Formula & Space group & System & Theory & Remark & Result & experimental value \\
\hline
Ti4AuSnC2 & P-6m2 & - & r2SCAN & - & volume 14.4 Å³ per atom & - \\
Pd3Hg & I4/mmm & - & PBEsol & - & density of states within about 0.2 eV of the Fermi level 0.857 states/eV per atom; mean Fermi velocity 3.211 10⁵ m/s & - \\
Sr2CdO3 & Immm & in the unit cell of Ca2CdO3 & r2SCAN & - & mean distance to the nearest neighbour 2.339 Å; mean distance from the Sr site to its 6 nearest neighbours 2.406 Å & - \\
ordered Sr0.5Ca0.5Mg2InSn & Amm2 & - & r2SCAN & - & formation energy -0.44 eV per atom & - \\
GeSi5C6 & Pmm2 & on the lattice of SnSi5C6 & HSE06 & - & calculated smallest direct gap 2.253 eV & - \\
V7Re & I4/mmm & - & r2SCAN & - & lowest optical phonon at the zone centre (negative if imaginary) 144.8 cm⁻¹ & - \\
YTaN2O & Ima2 & - & PBEsol & - & density 8.533 g/cm³; mean distance to the nearest neighbour 2.069 Å; lattice constant a 7.764 Å; lattice constant b 5.584 Å; lattice constant c 5.635 Å; mean distance from the Y site to its 5 nearest neighbours 2.350 Å & - \\
ordered CaSi0.5Ge0.5O3 & Pmc21 & - & PBEsol & - & hole mass (harmonic mean over directions) 6.102 m_e; shear modulus (Hill average) 43.42 GPa; Young's modulus (Hill average) 106.2 GPa; Poisson's ratio (Hill average) 0.224; longitudinal speed of sound in a polycrystal 5.836 km/s & - \\
Co6SiGe2 & P-62m & - & optB88-vdW & - & density of states within about 0.2 eV of the Fermi level 1.421 states/eV per atom; spin polarisation near the Fermi level -61.24 %; largest spin moment on one atom 0.953 μB & - \\
Ti4Zr & I4/m & - & PBEsol & without LO-TO splitting & highest zone-center phonon frequency 229 cm⁻¹ & - \\
In2GeTe & I-42d & - & PET-MAD-S 1.6 (machine-learned potential) & - & volume 32.4 Å³ per atom & - \\
NiSnF6 & R-3 & uniaxial strain ε = -2% along [0001] & MACE-MPA-0 (machine-learned potential) & - & volume 13.8 Å³ per atom & unstrained NiSnF6 (R-3): volume = 13.18 Å³/atom (diffraction) \\
CsHgBrI2 & P21/m & - & PBEsol+D3(BJ) & doubtful: it includes the strain energy of another functional's geometry & formation energy -1.18 eV per atom & - \\
CaAl2C2 & P-3m1 & - & LDA & - & elastic Debye temperature 872.8 K & - \\
GeGaSbSe & P3m1 & - & B3PW91 & - & calculated smallest direct gap 1.122 eV & - \\
AlIn2Se2S2 & C2/m & - & r2SCAN & - & volume 22.1 Å³ per atom & - \\
NbAu & Pmma & - & MS-B86bl & - & density of states within about 0.2 eV of the Fermi level 0.723 states/eV per atom & - \\
La2Pd2SiAs & P-6m2 & at 2 GPa & HSE06 & - & density of states within about 0.2 eV of the Fermi level 0.376 states/eV per atom & - \\
Ga2IClBr4 & P1 & - & TASK & - & hole mass (harmonic mean over directions) 1.331 m_e & - \\
LuInSe2 & Cm & - & HSE06 & - & calculated smallest direct gap 2.198 eV; hole mass (harmonic mean over directions) 0.224 m_e & - \\
NbMoVCrC2 & P4mm & - & PBEsol & without LO-TO splitting & highest zone-center phonon frequency 708 cm⁻¹ & - \\
cubic perovskite strontium ferrate(IV) & Pm-3m & biaxially strained by -1.5% in the (110) plane & HSE06 & - & lowest optical phonon at the zone centre (negative if imaginary) 158.5 cm⁻¹ & - \\
CoIr3Sb4Te4 & R3 & - & PET-OMat-S (machine-learned potential) & - & lowest optical phonon at the zone centre (negative if imaginary) 88.81 cm⁻¹ & - \\
Mg4Bi2AsPO12 & Amm2 & - & PBEsol & - & formation energy -2.14 eV per atom & - \\
B3As2Sb & P3m1 & - & PBEsol & without LO-TO splitting & highest zone-center phonon frequency 694 cm⁻¹ & - \\
NaScSSe & P3m1 & - & r2SCAN & doubtful: the cell is unstable against strain in DFT & elastic constant C11 92.90 GPa; elastic constant C12 29.63 GPa; elastic constant C13 26.17 GPa; elastic constant C33 95.79 GPa; elastic constant C44 -8.76 GPa & - \\
delafossite AgAlO2 & R-3m & +0.75% biaxial strain in the (10-10) plane & evGW0@PBEsol & - & calculated smallest direct gap 3.703 eV & - \\
In2Ga2NP2As & Pmm2 & - & OFR2 & - & density of states within about 0.4 eV of the Fermi level 0.037 states/eV per atom; energy of mixing from In4NP2As and Ga4NP2As in the Pmm2 structure 44.83 meV/atom & - \\
AgKH2 & R3m & - & LDA & - & formation energy 0.18 eV per atom & - \\
Mn2CoSn & F-43m & biaxially strained by +1% in the (111) plane & optB88-vdW & doubtful: the run may have ended in a false, metastable or unconverged electronic or spin state & spin polarisation near the Fermi level -59.84 %; largest spin moment on one atom 3.342 μB & - \\
ZrIrRhIn & I-4m2 & - & LDA & - & density of states within about 0.2 eV of the Fermi level 0.268 states/eV per atom; mean Fermi velocity 7.228 10⁵ m/s & - \\
ordered Ta0.5Nb0.5Si2 & Cm & - & r2SCAN & - & density of states within about 0.2 eV of the Fermi level 0.528 states/eV per atom; Drude plasma energy (mean over directions) 4.445 eV; resistivity times mean free path, ρλ (mean over directions) 12.92 10⁻¹⁶ Ω m² & - \\